Calculated properties

When MoReTe4 [Pmmn] is calculated with rev-vdW-DF2, the unit-cell parameter a is 3.423 angstrom, the unit-cell edge length b is 14.48 angstrom, the c-axis lattice parameter is 6.199 angstrom, the density is 8.564 g/cm^3 and the mean nearest-neighbor separation is 2.701 angstrom.
We ran PBEsol on CoCuAuNi2 [P4mm] (+1.6% biaxial strain in the (001) plane) and found that its unit-cell parameter a is 2.692 angstrom, its c-axis lattice parameter is 16.59 angstrom, its density is 12.07 g/cm^3, its mean nearest-neighbor separation is 2.483 angstrom, its shortest Au–neighbor distance in the first coordination shell is 2.661 angstrom and its d_max from Au to its first coordination shell is 2.705 angstrom.
We ran r²SCAN on orthorhombic CrCo2 [#63] and found that its unit-cell parameter a is 2.458 angstrom, its unit-cell edge length b is 12.78 angstrom, its c-axis lattice parameter is 3.931 angstrom, its density is 9.135 g/cm^3, its mean nearest-neighbor separation is 2.422 angstrom and its shortest Cr–neighbor distance in the first coordination shell is 2.424 angstrom.
We ran rVV10 on monoclinic C28H16N2 [#15] (pressure: 4.5 GPa) and found that its unit-cell parameter a is 10.16 angstrom, its unit-cell edge length b is 23.49 angstrom, its c-axis lattice parameter is 6.588 angstrom, its density is 1.635 g/cm^3, its mean nearest-neighbor separation is 1.165 angstrom and its shortest N–neighbor distance in the first coordination shell is 1.344 angstrom. Experimentally, C28H16N2 (C2/c) has a = 11.053, b = 23.965, c = 7.263 Å (190 K, on the paper's own axes).
We ran r²SCAN on orthorhombic Pb2GeMgTe4 [#65] and found that its unit-cell parameter a is 8.902 angstrom, its unit-cell edge length b is 12.56 angstrom, its c-axis lattice parameter is 4.466 angstrom, its density is 6.794 g/cm^3, its mean nearest-neighbor separation is 3.125 angstrom and its shortest Pb–neighbor distance in the first coordination shell is 3.141 angstrom.
When orthorhombic Ag3Sn (biaxial ε_∥ = -1%, (100) plane) is calculated with r²SCAN, the unit-cell parameter a is 4.874 angstrom, the unit-cell edge length b is 5.984 angstrom, the c-axis lattice parameter is 5.120 angstrom, the density is 9.839 g/cm^3, the mean nearest-neighbor separation is 2.928 angstrom and the shortest Sn–neighbor distance in the first coordination shell is 2.937 angstrom. Experimentally, Ag3Sn (Pmmn) has a = 4.78, b = 5.968, c = 5.184 Å (diffraction, on the paper's own axes). Experimentally, unstrained Ag3Sn (Cu3Ti type (oP8), Pmmn) has a density of 9.93 g/cm³.
When rhombohedral Sc2SeTe2 [#166] (biaxial ε_∥ = +0.8%, (0001) plane) is calculated with r2SCAN+rVV10, the unit-cell parameter a is 4.027 angstrom, the c-axis lattice parameter is 29.66 angstrom, the density is 5.071 g/cm^3, the mean nearest-neighbor separation is 2.833 angstrom, the shortest Sc–neighbor distance in the first coordination shell is 2.822 angstrom and the d_max from Sc to its first coordination shell is 2.877 angstrom.
We ran r²SCAN on Sn5SiC4 [Cm] (at 16 GPa) and found that its unit-cell parameter a is 10.14 angstrom, its unit-cell edge length b is 3.341 angstrom, its c-axis lattice parameter is 9.430 angstrom, its density is 7.363 g/cm^3, its mean nearest-neighbor separation is 1.988 angstrom and its shortest Si–neighbor distance in the first coordination shell is 2.691 angstrom.